First-principles data

| Formula | Space group | System | Method | Remark | Result | experimental value |
|---|---|---|---|---|---|---|
| LiIn2 | P-3m1 | (0001) surface, 21.7 Å film | DFT-PBE | - | density of states within about 0.2 eV of the Fermi energy 0.410 states/eV per atom | - |
| trigonal CdZn3O4 | P3m1, No. 156 | neutral oxygen vacancy (site 3 of 4), 32 atoms per supercell | DFT-PBEsol | - | mean outward relaxation of the nearest neighbours around the defect -0.147 Å; maximum displacement of a host atom from its unrelaxed position 0.328 Å | - |
| monoclinic Al4GeO8 | C2/m, No. 12 | - | rigid-ion Morse (force field) | without LO-TO splitting | highest Γ-point phonon frequency 954 cm-1 | - |
| Tl2ZnICl3 | P21 | - | AM05 | - | longitudinal acoustic velocity (polycrystalline average) 1.907 km s⁻¹; polycrystalline shear wave velocity 0.844 km s⁻¹; Debye temperature Θ_D from the average sound velocity 90.01 K | - |
| CsCl-type SiRu | Pm-3m, No. 221 | neutral interstitial carbon atom, supercell size: 32 atoms, chemical potential limit: Ru-rich | SevenNet-l3i5 (machine-learned potential) | - | defect formation energy 2.8 eV | - |
| GaAs (gallium arsenide) | - | (1 1 0) surface, 18.1-Å-thick slab | DFT-r2SCAN | - | CBM depth below vacuum 4.0 eV | electron affinity = 4.07 eV (single crystal, (110) face, photoelectric threshold minus gap) |
| orthorhombic AgAuS | Cmcm, No. 63 | (1 0 0) surface, 4.5-Å-thick slab | DFT-PBEsol | - | mean NN distance 2.325 Å; distance between the top and bottom atomic planes of the slab 3.726 Å; minimum atomic pair distance r_min 2.310 Å | - |
| thortveitite-type indium germanate | C2/m, No. 12 | (1 1 0) surface, 15.7-Å-thick slab | DFT (LDA) | - | theoretical minimum direct band gap 1.662 eV | bulk In2Ge2O7 (C2/m): band gap = 4.43 eV |
| chalcopyrite copper gallium diselenide | - | - | DFT-PBE | - | cell parameter a 5.688 Å; length of lattice vector c 11.29 Å | a = 5.613, c = 11.022 Å (chalcopyrite, powder XRD) |
| orthorhombic WTiIr2O8 | Immm, No. 71 | - | DFT-PBEsol | - | ΔH_f -1.7 eV atom⁻¹ | - |
| trigonal Ga2AlBAs4 | P3m1, No. 156 | (11-20) surface, 9.6-Å-thick slab | DFT-PBEsol | - | valence band maximum below the vacuum level 5.0 eV | - |
| W2Mo5 | - | (0001) thin film, thickness ≈ 13 Å, indexed as {111} in the underlying cubic cell, Ta substituted for the outermost Mo | DFT-PBE | - | density of states within about 0.2 eV of the Fermi energy 0.789 states/eV per atom | - |
| Be3CdS3Se | R3m | (11-20) surface, 7.2 Å film | DFT-r2SCAN | - | surface formation energy 0.2 J m⁻² | - |
| orthorhombic Nb2AsP | Imm2, No. 44 | (0 1 0) surface, 6.9-Å-thick slab | DFT-r2SCAN | - | surface formation energy 2.5 J m⁻² | - |
| trigonal Ga3AlIn2N6 | P31m, No. 157 | (10-10) surface, 14.8-Å-thick slab | RPBE | - | valence band maximum below the vacuum level 5.3 eV | - |
| Zr4PtZn | C2/m | (100) surface, 5.4 Å film | DFT-PBE | doubtful: the cell's symmetry or starting geometry may have kept it from a lower structure | work function φ 2.8 eV | - |
| hexagonal RuIr | P-6m2, No. 187 | (11-20) surface, 9.5-Å-thick slab | revPBE | - | work function φ 4.6 eV | - |
| tetragonal MnFePtNi | P4mm, No. 99 | (1 1 0) surface, 7.6-Å-thick slab | DFT-PBEsol | - | mean NN distance 2.465 Å; distance between the top and bottom atomic planes of the slab 6.165 Å; minimum atomic pair distance r_min 2.368 Å | - |
| trigonal TaWS2Se2 | P3m1, No. 156 | substitutional phosphorus impurity at the selenium site (site 1 of 4), on 1 of 12 sublattice sites | PBE+D3(BJ) | doubtful: the average over energy may be far from the value at the Fermi level itself, and can even change the other way | density of states within about 0.4 eV of the Fermi energy 0.362 states/eV per atom | - |
| trigonal GaBP2 | P3m1, No. 156 | - | PBE+D3(BJ) | - | theoretical bandgap energy 0.4 eV | - |
| Sb4Se3Te3 | P2/m | - | DFT (LDA) | - | ΔH_f -0.2 eV atom⁻¹ | - |
| tetragonal Fe4Co | I4/m, No. 87 | - | PET-OMat-S (machine-learned potential) | - | average volume per atom 12 A^3/atom | - |
| orthorhombic AlInN2 | Pmc21, No. 26 | - | PBE+D3(BJ) | doubtful: it includes the strain energy of another functional's geometry | mixing energy relative to InN and AlN in the P63mc structure 39.02 meV atom⁻¹ | - |
| monoclinic LiCuO2 | C2/m, No. 12 | (1 0 0) surface, 12.5-Å-thick slab | SevenNet-0 (machine-learned potential) | - | surface formation energy 0.2 J m⁻² | - |
| trigonal In2GaAsSb2 | P3m1, No. 156 | substitutional selenium impurity at the antimony site (next to 1 Ga and 3 In), on 1 of 12 sublattice sites | DFT-PBEsol | - | cell parameter a 4.421 Å; length of lattice vector c 21.53 Å; mean dopant-site bond length (CN = 4) 2.697 Å; volumetric strain based on volume per atom -0.328 % | - |
| orthorhombic Al2HfO5 | Cmcm, No. 63 | - | MACE-MPA-0 (machine-learned potential) | - | ΔH_f -3.3 eV atom⁻¹ | - |
| Cd2ZnSSe2 | I-4m2 | (100) surface, 8.4 Å film | DFT-r2SCAN | - | mean NN distance 2.460 Å; distance between the top and bottom atomic planes of the slab 6.665 Å; minimum atomic pair distance r_min 2.403 Å | - |
| CrTiHfN3 | I4mm | (110) surface, 8.6 Å film | DFT (LDA) | - | density of states within about 0.2 eV of the Fermi energy 0.270 states/eV per atom; DOS spin polarization near E_F -16.89 %; maximum atom-resolved spin moment 3.027 Bohr magnetons | - |
| AlTaO4 | Pbcn | (010) surface, 16.9 Å film | DFT-PBEsol | - | valence band maximum below the vacuum level 7.1 eV | - |
| NbSnS3Se | Cm | sheet, 1 layer | r²SCAN+SOC | doubtful: it includes the strain energy of another functional's geometry | ΔH_f -0.7 eV atom⁻¹ | - |
| tetragonal tungsten disilicide | I4/mmm, No. 139 | - | MACE-MPA-0 (machine-learned potential) | - | average volume per atom 14 A^3/atom | volume = 13.48 Å³/atom (diffraction) |
| ZnGeN2 | P21/c | (010) surface, 12.7 Å film | MACE-MPA-0 (machine-learned potential) | - | surface formation energy 1.3 J m⁻² | - |